DFT-PBE predicts that hexagonal silicon dioxide (SiO2) (space group P6222, No. 180) (at 2 gigapascals) has a volume of 14.0 Å³ per atom. Measurements on SiO2 (P6222) at ambient pressure find a volume of 13.23 Å³/atom (diffraction).

DFT-PBE predicts that hexagonal Sn3P4 (space group P63/m, No. 176) has a density of 3.765 g/cm³, a mean distance to the nearest neighbour of 2.545 Å, a lattice constant a of 10.88 Å, a lattice constant c of 4.130 Å and a mean distance from the P site to its 3 nearest neighbours of 2.562 Å.

TPSS gives cubic erbium phosphide (ErP) (space group Fm-3m, No. 225) (remark: not the ground state) a magnetic moment of 1.45 μB per atom.

DFT-PBEsol predicts that tetragonal Ba2MnFeO6 (space group P4/mmm, No. 123) (biaxially strained by +2% in the (001) plane) has a lattice constant a of 3.964 Å, a lattice constant c of 7.658 Å, a density of 6.642 g/cm³, a mean distance to the nearest neighbour of 2.105 Å, a shortest distance from Ba to its first shell of neighbours of 2.756 Å and a longest distance from Ba to its first shell of neighbours of 2.803 Å.

DFT-PBEsol gives Mo2Co3Ni3 (space group Pmmm) a density of 10.00 g/cm³, a mean distance to the nearest neighbour of 2.487 Å, a lattice constant a of 3.486 Å, a lattice constant b of 3.648 Å, a lattice constant c of 7.112 Å and a mean distance from the Mo site to its 12 nearest neighbours of 2.520 Å.

DFT-PBEsol gives trigonal Al8NAs4Sb3 (space group P3m1, No. 156) (at 1 gigapascals) a density of states within about 0.4 eV of the Fermi level of 0.087 states/eV per atom.

SevenNet-l3i5 (machine-learned potential) gives monoclinic CuGaSiO4 (space group Cc, No. 9) (biaxially strained by -0.5% in the (001) plane) (remark: doubtful: it relaxed to a cell whose proportions differ from the given one's by over 8%) an energy relative to the unstrained cell of 0.252 meV/atom and a mean in-plane stress, positive in tension of -0.677 GPa.

PET-MAD-S 1.6 (machine-learned potential) predicts that tetragonal CuBiN2 (space group I-42d, No. 122) has a bulk modulus of 122 GPa.

GLLB-SC predicts that a nanosheet of stannous oxide (SnO) (lattice parameters set to PbO values) has an electron effective mass of 0.53 electron masses.

DFT-PBEsol predicts that a nanosheet of iron(II) chloride (FeCl2) (remark: doubtful: the cells may be in different spin or electronic states, so their differences needn't come from the stated change) has a mean distance to the nearest neighbour of 2.422 Å, a height between the outermost atoms of 2.804 Å, a lattice constant a of 3.421 Å and a mean distance from the Fe site to its 6 nearest neighbours of 2.422 Å.

PBE+D3(BJ) predicts that CdZnSn2O6 (space group R3) has a hole mass (harmonic mean over directions) of 2.525 m_e.

PBE+U predicts that Mn3Ag2GaO8 (space group P2/c) has a largest spin moment on one atom of 4.070 μB.

GFN1-xTB (tight binding) gives monoclinic GeSi2N4 (space group Cc, No. 9) (+1.6% uniaxial deformation along [100]) a volume of 10.9 Å³ per atom.

LAK gives a nanosheet of lead monoxide (PbO) a calculated smallest direct gap of 2.893 eV.

DFT-PBE predicts that rhombohedral ordered Zr0.4Ti0.6N (space group R-3m, No. 166) (+1% uniaxial deformation along [1-100]) has a lattice constant a of 3.135 Å, a lattice constant c of 37.85 Å, a density of 6.159 g/cm³, a mean distance to the nearest neighbour of 2.179 Å, a shortest distance from Zr to its first shell of neighbours of 2.258 Å and a longest distance from Zr to its first shell of neighbours of 2.268 Å.

HSE06@PBE gives MoWTe4 (space group P-6m2) a calculated smallest direct gap of 1.464 eV.

GFN1-xTB (tight binding) predicts that monoclinic ordered WS1.5Se0.5 (space group Cm, No. 8) (at 3 gigapascals) has a calculated band gap of 1.45 eV.

mBJ gives orthorhombic CaZn3O4 (space group Amm2, No. 38) (biaxially strained by -1% in the (010) plane) a hole mass (harmonic mean over directions) of 1.221 m_e.

rev-vdW-DF2 gives tetragonal tungsten phosphide (WP) (space group I41md, No. 109) (remark: without LO-TO splitting) a highest zone-center phonon of 446 cm⁻¹.

PBE+U predicts that monoclinic NaLi5Mn3F18 (space group C2, No. 5) has a magnetic moment of 0.33 μB per atom.

HSE06@PBE predicts that HfZrGe2O8 (space group I-4) (-1% uniaxial strain along [110]) has a calculated band gap of 5.90 eV.

DFT (LDA) gives a nanosheet of ordered GeS0.25Se0.25Te0.5 (remark: doubtful) an electron effective mass of 0.19 electron masses.

DFT (LDA) gives Nb3WNi4Si4 (space group Pm) a volume of 12.8 Å³ per atom.

DFT (LDA) gives Sr2ZrHfO6 (space group P4/mcc) an electron effective mass of 0.65 electron masses.